Computed values

Compound  Symmetry  System  Theory  Remark  Result  measured
rock-salt strontium telluride  #225  +0.8% equibiaxial strain in (001)  GLLB-SC  -  hole mass (harmonic mean over directions) 0.419 m_e  -
NaZnAs  P4/nmm  -  PET-MAD-S 1.6+D3(BJ) (machine-learned potential)  -  volume 19.4 Å³ per atom  -
tetragonal OsO<sub>2</sub> (osmium dioxide)  #136  -  r²SCAN  doubtful: it includes the strain energy of another functional's geometry  energy of formation -1.08 eV per atom  formation enthalpy = -295.8 kJ/mol (298.15 K, solid-electrolyte emf with DSC heat capacity)
moissanite-6H (silicon carbide)  -  +1.6% [0001] uniaxial strain  PBEsol  -  energy relative to the unstrained cell 4.308 meV/atom; uniaxial stress, positive in tension 8.320 GPa  -